* Ba2CdSe2F2 (P-4m2): Hartree-Fock calculated band gap 9.3 eV
* Sr2AuGa (Amm2): HSE calculated band gap 0.0 eV
* Nb2CoCu (I4/mmm), ε_[110] = +3%, uniaxial: HSE calculated band gap 0.0 eV
* GeMnSe4 (C2/m): HSE calculated band gap 0.0 eV
* cubic BaSi2, external pressure of 1.5 GPa: HSE calculated band gap 0.4 eV [experiment: BaSi2 (Pnma) at ambient pressure: band gap 1.24 eV (diffuse reflectance)]
* Mn2GeBr6 (C2/m): HISS calculated band gap 4.0 eV
* BaHgGe (P63/mmc), cell parameters taken from BaHgSn: HSE calculated band gap 0.0 eV
* Mg2MoSe5 (Cmcm), at 15 GPa: HSE calculated band gap 0.0 eV
* SiO2 (Cc): GW (G0W0@PBE) calculated band gap 8.6 eV [experiment: SiO2 (P3221): optical gap 8.5 eV (the onset of absorption, not the exciton's peak, at 80 K, by optical absorption, on a single crystal)]
* CdSn2O2Br2 (C2/m): vdW-DF3-opt2 calculated band gap 1.9 eV
* Ba2LaRuO6 (P-1): r2SCAN+rVV10 calculated band gap 1.0 eV
* Sn2GeS6 (R-3): r2SCAN+rVV10 calculated band gap 1.5 eV